{"compound": "kotulskite (PdTe)", "space_group": "P63/mmc", "system": "+2.4% uniaxial strain along [1-100]", "lab value": "unstrained PdTe (P63/mmc): volume 21.17 Å³/atom (diffraction)", "method": "DFT-r2SCAN", "cell volume per atom [Å^3/atom]": 22}
{"compound": "MgTlF3", "space_group": "Pm-3m", "method": "DFT (LDA)", "cell volume per atom [Å^3/atom]": 13}
{"compound": "NaAg2InCl6", "space_group": "R3", "method": "WC", "cell volume per atom [Å^3/atom]": 24}
{"compound": "NaMoCl6", "space_group": "R-3", "method": "PET-OMat-S (machine-learned potential)", "cell volume per atom [Å^3/atom]": 27}
{"compound": "monoclinic NbY2KO6", "space_group": "No. 12", "method": "DFT-PBEsol", "cell volume per atom [Å^3/atom]": 14}
{"compound": "monoclinic Al3AgCu2O6", "space_group": "No. 12", "method": "DFT (LDA)", "cell volume per atom [Å^3/atom]": 10}
{"compound": "Na2SeS", "space_group": "P63mc", "method": "LAK", "cell volume per atom [Å^3/atom]": 23}
{"compound": "rhombohedral ordered Ge0.25Si0.75", "space_group": "No. 148", "system": "biaxially strained by +0.5% in the (0001) plane", "method": "GFN1-xTB (tight binding)", "cell volume per atom [Å^3/atom]": 21}
{"compound": "monoclinic GaAlIn2Se4", "space_group": "No. 5", "method": "PET-MAD-S 1.6 (machine-learned potential)", "cell volume per atom [Å^3/atom]": 28}
{"compound": "cubic trisodium antimonide", "space_group": "No. 225", "lab value": "Na3Sb (P63/mmc): volume 29.48 Å³/atom (diffraction)", "method": "DFT (LDA)", "cell volume per atom [Å^3/atom]": 24}
{"compound": "Ca3Ga3Ge2SbO14", "space_group": "P321", "method": "SG4", "cell volume per atom [Å^3/atom]": 13}
{"compound": "tetragonal YGeTe", "space_group": "No. 129", "method": "DFT (LDA)", "cell volume per atom [Å^3/atom]": 24}
{"compound": "trigonal HgHfTe2", "space_group": "No. 156", "method": "PET-OMat-S (machine-learned potential)", "cell volume per atom [Å^3/atom]": 37}
{"compound": "Y4RuNi3", "space_group": "P4/mmm", "method": "r2SCAN+rVV10", "cell volume per atom [Å^3/atom]": 19}
{"compound": "orthorhombic Sn2CN4", "space_group": "No. 41", "method": "vdW-DF2", "cell volume per atom [Å^3/atom]": 20}
{"compound": "monoclinic ditantalum pentoxide (Ta2O5)", "space_group": "No. 12", "system": "at 12 GPa", "lab value": "Ta2O5 (Pmmm) at ambient pressure: volume 12.73 Å³/atom (diffraction)", "method": "DFT (LDA)", "cell volume per atom [Å^3/atom]": 13}
{"compound": "Nb3NiMo4", "space_group": "P4/mmm", "method": "PET-OMat-S (machine-learned potential)", "cell volume per atom [Å^3/atom]": 16}
{"compound": "cubic Ag2LiSi", "space_group": "No. 225", "method": "HISS", "cell volume per atom [Å^3/atom]": 15}
{"compound": "CaMg3O2S2", "space_group": "C2", "method": "SevenNet-l3i5+D3(BJ) (machine-learned potential)", "cell volume per atom [Å^3/atom]": 16}
{"compound": "tetragonal MgCaSe2", "space_group": "No. 115", "method": "PET-OMAD-S (machine-learned potential)", "cell volume per atom [Å^3/atom]": 30}
{"compound": "monoclinic Li2Rb2GeO4", "space_group": "No. 12", "method": "DFT-PBEsol", "cell volume per atom [Å^3/atom]": 12}
{"compound": "KIrSe2", "space_group": "R-3m", "method": "PET-OMat-S+D3(BJ) (machine-learned potential)", "cell volume per atom [Å^3/atom]": 22}
{"compound": "tetragonal Nb2HfCN2", "space_group": "No. 107", "method": "DFT-PBEsol", "cell volume per atom [Å^3/atom]": 11}
{"compound": "6H-zinc monosulfide", "system": "at 3 GPa", "lab value": "ZnS (10-layer polytype, P63mc) at ambient pressure: volume 19.76 Å³/atom (diffraction)", "method": "r2SCAN+D4", "cell volume per atom [Å^3/atom]": 19}